Simulation summary

wurtzite mercury selenide(11-20) slab, 8.9 Å thin film by HSE06 -> calculated band gap 1.54 eV; vs measured: bulk HgSe (F-43m): band gap = 0.0 eV (zero-gap material)
K2PdC2 (P-3m1), (11-20) surface, 10.4 Å film by PBE -> calculated band gap 1.16 eV; vs measured: K2PdC2 (P-3m1): optical gap = 2.55 eV (at the absorption edge's inflection point, at an unstated temperature, by diffuse reflectance, on a powder)
BiSb5Se3Te6 (No. 8), 2D form, thickness of 2 layers by HSE06@PBE -> calculated band gap 0.75 eV
ZrHfN2Cl2 (No. 12) by PBE+D3(BJ) -> calculated band gap 1.96 eV
BN (boron nitride) (No. 187), 2D form, thickness of 2 layers by HSE06@PBE -> calculated band gap 5.72 eV; vs measured: BN (P-6m2): optical gap = 5.83 eV (film, 1 layer, UV-vis absorption)
BiSeI (Pnma) by LDA -> calculated band gap 1.35 eV; vs measured: band gap = 1.32 eV (SbSI type)
Ge2ScBiSeTe4 (No. 8) by HSE06 -> calculated band gap 0.90 eV
PbSe (Cmcm), sheet, 2 layers by HSE06@PBE -> calculated band gap 1.57 eV; vs measured: bulk PbSe (Fm-3m): band gap = 0.27 eV (approximate)
In2GaS3, sheet by HSE06@PBE -> calculated band gap 2.65 eV
NbS2 (niobium disulfide) (No. 8) by PBE+D3(BJ) -> calculated band gap 0.00 eV; vs measured: NbS2 (P63/mmc): band gap = 0 eV (a metal, no gap)
SiSSe (No. 156) by PBE+D3(BJ) -> calculated band gap 0.60 eV
WNb2CN2 (No. 38) by PBE -> calculated band gap 0.00 eV
α-quartz BeF2 (P3121), (0001) surface, 7.0 Å film by LDA -> calculated band gap 7.00 eV
sphalerite-type cadmium selenide by PBE+D4 -> calculated band gap 0.55 eV; vs measured: band gap = 1.7 eV (zincblende, 300 K)
Sb2S3 (C2/m) by SCAN -> calculated band gap 0.97 eV; vs measured: Sb2S3 (Pnma): band gap = 1.7 eV (0 K)
WMoS4 (Pmmn), sheet, 2 layers by LDA -> calculated band gap 1.21 eV; vs measured: WMoS4 (alloy, P63/mmc): band gap = 2.2 eV (1 layer, 300 K, scanning tunnelling spectroscopy)